First-principles data

zinc-blende aluminum arsenide, -2% isotropic strain within the (111) plane; DSH; calculated band-gap energy: 2.15 eV [experiment: unstrained AlAs (F-43m): band gap 2.16 eV (approximate)]
TiIrMgAl (space group F-43m); rVV10; formation enthalpy: -0.61 eV atom⁻¹
Rh3Al (space group P4/mbm); r2SCAN; cell volume per atom: 13.7 Å³/atom
K2MgZrS4 (space group P2/m); LDA; formation enthalpy: -1.64 eV atom⁻¹
rhombohedral Hf2RhAl3 (space group R-3m, rhombohedral); r2SCAN; calculated band-gap energy: 0.00 eV
triclinic Ru3As7P5 (space group P1, triclinic); PBEsol; formation enthalpy: -0.30 eV atom⁻¹
orthorhombic NbRuIrCo (space group Pmmm, orthorhombic); MACE-MPA-0 (machine-learned potential); G_Hill: 126.4 GPa; polycrystalline Young's modulus (Hill): 329.6 GPa; Poisson's ratio (Voigt–Reuss–Hill average): 0.304; longitudinal acoustic velocity (polycrystalline average): 5.858 km/s; transverse elastic wave velocity in the polycrystal: 3.108 km/s; Debye temperature derived from elastic moduli: 427.8 K
alpha-lithium oxide, +4.5% [001] uniaxial strain; PET-OMAD-S (machine-learned potential) (remark: without LO-TO splitting); top zone-centre optical mode: 538 1/cm [experiment: unstrained Li2O (antifluorite, Fm-3m): highest zone-centre phonon 520 cm⁻¹ (powder, Raman spectroscopy)]
monoclinic ordered In0.75Ga0.25As0.75Sb0.25 (space group Pm, monoclinic), +0.75% [001] uniaxial strain; SOGGA11; strain energy: 0.247 meV atom⁻¹; applied uniaxial stress (σ > 0 for tension): 0.414 GPa
trigonal MgBe7S5Se3 (space group P3m1, trigonal); r²SCAN+SOC; electron effective mass: 0.51 m_0
orthorhombic BiSb3S4O4 (space group Amm2, orthorhombic); r2SCAN; electronic density of states near the Fermi level (within about 0.4 eV): 0.070 states/eV per atom; highest Gamma-point phonon wavenumber of the calculated cell: 524.5 1/cm
rhombohedral KCuCl2 (space group R-3m, rhombohedral), +2% isotropic strain within the (0001) plane; SevenNet-l3i5 (machine-learned potential); cell volume per atom: 39.3 Å³/atom
tetragonal BaAg2SiSe4 (space group I-42m, tetragonal), +1.5% isotropic strain within the (001) plane; PET-OMAD-S (machine-learned potential) (remark: without LO-TO splitting); top zone-centre optical mode: 395 1/cm
monoclinic ordered Au2Sn0.5Si0.5Bi2 (space group Pm, monoclinic), -0.75% isotropic strain within the (001) plane; PBEsol; a: 5.610 Å; unit cell dimension b: 4.030 Å; c: 11.05 Å; D_calc: 11.76 g/cm3; average nearest-neighbour interatomic distance: 2.700 Å; shortest Si–X distance (X in the first shell): 2.391 Å
C15 TiCo2 (space group Fd-3m), +1% biaxial strain in the (110) plane; MS-PBEl; electronic density of states near the Fermi level (within about 0.2 eV): 1.375 states/eV per atom; strain energy: 2.865 meV atom⁻¹; mean in-plane stress (negative in compression): 4.097 GPa
rhombohedral ordered SnS0.4Se0.4Te0.2 (space group R3m, rhombohedral), -1.2% isotropic strain within the (10-10) plane; PBEsol; cell volume per atom: 25.7 Å³/atom
tetragonal CaRhSn3 (space group I4mm, tetragonal); BEEF-vdW; formation enthalpy: -0.43 eV atom⁻¹
D022 MoNi3 (space group I4/mmm); SevenNet-0 (machine-learned potential); G_Hill: 60.14 GPa; polycrystalline Young's modulus (Hill): 165.6 GPa; c11: 254.7 GPa; c12: 209.7 GPa; c13: 201.8 GPa; c33: 285.8 GPa
Y2Ag3 (space group I4/mmm); LDA; formation enthalpy: -0.33 eV atom⁻¹
TiAs (space group P-6m2), -1% biaxial strain in the (0001) plane; LDA+SOC; net magnetization: 0.27 μB/atom
monoclinic Sr2Sb2O2S3 (space group C2/m, monoclinic), +1.2% isotropic strain within the (001) plane; PBEsol (remark: without LO-TO splitting); top zone-centre optical mode: 618 1/cm
tetragonal LiMg2NS (space group P4/mmm, tetragonal); HSE06 (remark: doubtful: it includes the strain energy of another functional's geometry); formation enthalpy: -1.05 eV atom⁻¹
hexagonal Zr3CN2 (space group P-62m, hexagonal); WC; calculated band-gap energy: 0.00 eV
cubic Mo6RhCu (space group Pm-3, cubic); MACE-MPA-0 (machine-learned potential); lowest zone-centre optic mode frequency (negative when imaginary): 76.40 1/cm
TiMo7 (space group P4/mmm), -1% biaxial strain in the (001) plane; r2SCAN (remark: without LO-TO splitting); top zone-centre optical mode: 305 1/cm
Sb4Se3Te3 (space group Cm); rVV10; cell volume per atom: 31.2 Å³/atom
MgZnTh2N4 (space group Pmm2); MACE-MPA-0 (machine-learned potential); formation enthalpy: -1.11 eV atom⁻¹
orthorhombic SrMg4InPd2 (space group Immm, orthorhombic); SevenNet-0 (machine-learned potential); bulk modulus: 43 GPa
tetragonal GaBP2 (space group P-4m2, tetragonal), +2.4% isotropic strain within the (110) plane; PBEsol; lattice strain Δd/d0 of the (110) planes: -1.907 %
Sr2Mn2OTe2F2 (space group I4/mmm); r2SCAN; calculated direct band gap: 1.504 eV
monoclinic ordered In0.5AlGa0.5NSb (space group Pm, monoclinic); r2SCAN; formation enthalpy: -0.30 eV atom⁻¹
tetragonal BaFe2C2 (space group I4/mmm, tetragonal), -3% isotropic strain within the (001) plane; MACE-MPA-0 (machine-learned potential); lowest zone-centre optic mode frequency (negative when imaginary): 53.74 1/cm